optB88-vdW gives tetragonal V3Ta2Al (P4/mmm) a DOS within ~0.2 eV of EF of 0.989 states/eV per atom.
MVS gives tetragonal Sr2ScRuO6 (P4/mmm) a calculated band-gap energy of 0.0 eV.
SevenNet-0 (machine-learned potential) gives rhombohedral W2CoCuAl4 (R-3m) a cell volume per atom of 14 Å^3/atom.
PBEsol predicts that tetragonal NiIn4Ag (P4/mmm) has a ΔEf of 0.0 eV per atom.
PBEsol predicts that orthorhombic PuGe (Pnma) (under biaxial strain of +0.5% in the (100) plane) has a DOS within ~0.2 eV of EF of 2.973 states/eV per atom, a degree of spin polarisation around EF of 87.32 %, a highest spin moment of any atom of 5.022 μB, a strain-induced change in total energy of 0.428 meV per atom and a mean in-plane normal stress in the tension-positive convention of 0.417 GPa.
HSE03 gives monoclinic ordered BaSn0.75Ge2.25 (Cm) (+1.6% uniaxial deformation along [001]) a calculated band-gap energy of 0.0 eV.
PBEsol predicts that tetragonal NpAu2Ge2 (I4/mmm) (+0.75% uniaxial deformation along [100]) (remark: not the ground state) has a cell volume per atom of 19 Å^3/atom.
r2SCAN gives Ge2TeS3 (C2) (+1% uniaxial strain along [010], other dimensions held) an average electron effective mass of 0.82 m₀.
PBEsol predicts that tetragonal Cs2KSnOF5 (I4mm) (remark: without LO-TO splitting) has an ω_max(Γ) of 706 cm-1.
HSE06 gives monoclinic SbO2 (C2/c) (same cell size and shape as BiO2) a calculated Eg (direct) of 2.827 eV. Experimentally, unstrained SbO2 (Pna21) has a band gap of 3.26 eV (powder, UV-vis absorption at room temperature).
r2SCAN predicts that cubic MnAl12 (Im-3) (-0.75% uniaxial deformation along [111]) has a cell volume per atom of 16 Å^3/atom.
PBEsol predicts that Sr2ScNbO6 (C2/m) (remark: doubtful) has a harmonic average of the effective mass of holes over crystal directions of 2.218 m₀.
PBEsol predicts that trigonal La6Co2Pt (P-31m) has a single-crystal elastic constant C33 of 29.72 GPa, a single-crystal elastic constant C44 of 6.52 GPa, a ν (Hill average) of 0.300, a polycrystalline longitudinal sound velocity of 2.286 km s⁻¹, a transverse wave speed cT in a polycrystalline solid of 1.223 km s⁻¹ and a ΘD (elastic) of 129.7 K.
PET-OMat-S (machine-learned potential) gives monoclinic K2SnI6 (P21/c) a lowest Γ-point phonon frequency excluding acoustic modes (imaginary reported as negative) of 18.53 cm-1.
r2SCAN predicts that rhombohedral Mg4SnSe5 (R-3m) ([0001], [11-20] shear strain component = +3.38%) has a calculated Eg (direct) of 1.879 eV.
r2SCAN predicts that MgCuAgZn6 (Cm) (+0.75% biaxial strain in the (010) plane) has a cell volume per atom of 15 Å^3/atom.